Simulation summary

formula & symmetry & system & experimental value & functional & remark & result \\
\hline
tetragonal Cd$_{2}$TeSe & #115 & start: r²SCAN & - & G0W0@r²SCAN & - & least direct gap by G0W0 from r2SCAN 1.59 eV; excess of the least direct gap over the band gap by G0W0 from r2SCAN 0.00 eV \\
trigonal Zn$_{2}$Mn$_{2}$Nb$_{2}$O$_{9}$ & #165 & - & Zn2Mn2Nb2O9 (P3c1): volume = 11.46 Å³/atom (diffraction) & r²SCAN & - & volume 11.3 Å³ per atom \\
rhombohedral Ba$_{4}$RuO$_{6}$(11-20) & #167 & - & - & r²SCAN & - & ionization potential 1.73 eV \\
trigonal HfCo$_{3}$Al$_{2}$ & #164 & - & - & r²SCAN & - & spin polarisation of the current, negative for the minority spin 0.00 %; lowest plasma frequency of any direction 2.85 eV; highest plasma frequency of any direction 3.16 eV; resistivity times mean free path 23.7 10⁻¹⁶ Ω m²; resistivity times mean free path, along the best axis 22.7 10⁻¹⁶ Ω m²; resistivity times mean free path, along the worst axis 26.2 10⁻¹⁶ Ω m² \\
monoclinic Zn$_{2}$GeSiN$_{4}$(10-1) & #4 & - & - & r²SCAN & may be polar & surface energy 2.09 J/m² \\
trigonal Pd$_{4}$Ta$_{2}$O$_{9}$(10-11) & #165 & - & - & r²SCAN+U & - & surface energy 0.67 J/m² \\
gamma-Ge$_{3}$N$_{4}$ & - & - & - & r²SCAN & - & volume 9.9 Å³ per atom \\
trigonal BaGeTeO$_{6}$(10-11) & #149 & - & - & r²SCAN+rVV10 & may be polar & surface energy 1.04 J/m² \\
orthorhombic Fe$_{3}$B$_{4}$ & #71 & - & - & r²SCAN & - & energy of formation -0.15 eV per atom \\
LaO(O2) & Cmcm & - & - & r²SCANh & - & calculated band gap 1.36 eV \\
Zr2Co3Ga & P63/mmc & - & - & r²SCAN & - & density 8.09 g/cm³; energy above competing phases 45 meV/atom; cohesive energy 5.07 eV/atom; states at Fermi level 0.48 per eV per atom \\
MgAlCrS4 & Pnma & temperature: 300 & - & Boltzmann equation in r²SCAN+rVV10 & - & mean width of the phonons, as a share of their frequency, at 300 K by the Boltzmann equation in r2SCAN 0.83 %; share of the lattice thermal conductivity that is tunnelling between modes at 300 K by the Boltzmann equation in r2SCAN 3.38 % \\
monoclinic Bi$_{2}$Cu(SeO$_{3}$)$_{4}$(100) & #14 & - & - & r²SCAN & - & ionization potential 6.67 eV \\
CuCd2GaTe4 & I-4 & - & - & r²SCAN, of the electrons alone, at long wavelengths & - & birefringence 0.023; refractive index 3.065 \\
cubic Zr$_{3}$Ru$_{4}$In & #229 & - & - & r²SCAN & - & volume 16.9 Å³ per atom \\
monoclinic Cu$_{2}$GeTe$_{2}$S & #9 & - & - & r²SCAN+rVV10 & - & shear modulus 26 GPa; Young's modulus 69 GPa \\
tetragonal LaAgOTe & #129 & - & - & Boltzmann equation in r²SCAN & - & share of the lattice thermal conductivity that is tunnelling between modes at 300 K by the Boltzmann equation in r2SCAN 9.90 %; ratio of the best direction's lattice thermal conductivity to the worst's at 300 K by the Boltzmann equation in r2SCAN 2.55; lattice thermal conductivity in its worst direction at 300 K by the Boltzmann equation in r2SCAN 0.67 W/(m K); mean width of the phonons, as a share of their frequency, in r2SCAN at 300 K 7.2 %; mean lattice thermal conductivity at 300 K by the Boltzmann equation in r2SCAN 1.37 W/(m K) \\
monoclinic InVO$_{4}$ & #12 & - & - & r²SCAN & - & shear modulus 41 GPa; Young's modulus 113 GPa \\
Tm2Ta2C3 & C2/m & - & - & r²SCAN & - & volume 14.9 Å³ per atom \\
AgC3N4H2 & Pna21 & - & - & r²SCAN & - & shear modulus 7 GPa; Young's modulus 19 GPa \\
triclinic BaGa$_{2}$GeS$_{6}$ & #1 & bands: hse06, direction: fastest, kelvin: 300, field: 100, length: 50, deformation: 0.5 & - & ensemble Monte Carlo (on r²SCAN's valleys corrected by HSE06, with an input set by hand) & with an input chosen by hand, still rising where the simulation ends & maximum drift velocity of electrons 0.71 10⁷ cm/s \\
rhombohedral Ge$_{5}$Te$_{6}$ & #166 & - & - & r²SCAN+D4 & - & net moment 0.00 μB per atom \\
CaAl4O7 & C2/c & temperature: 600, mass of: Ca, mass: 10.0 & - & Boltzmann equation in r²SCAN, with Ca's mass set to 10 & - & mean lattice thermal conductivity at 600 K by the Boltzmann equation in r2SCAN, with one element's mass changed 6.35 W/(m K); lattice thermal conductivity in its best direction at 600 K by the Boltzmann equation in r2SCAN, with one element's mass changed 8.15 W/(m K); lattice thermal conductivity in its worst direction at 600 K by the Boltzmann equation in r2SCAN, with one element's mass changed 5.17 W/(m K); ratio of the best direction's lattice thermal conductivity to the worst's at 600 K by the Boltzmann equation in r2SCAN, with one element's mass changed 1.58; mean lattice thermal conductivity with one isotope of each element at 600 K by the Boltzmann equation in r2SCAN, with one element's mass changed 6.35 W/(m K); mean width of the phonons, as a share of their frequency, at 600 K by the Boltzmann equation in r2SCAN, with one element's mass changed 2.34 % \\
PmAl3 & P63/mmc & - & - & r²SCAN & 4f levels left out & calculated band gap 0.00 eV \\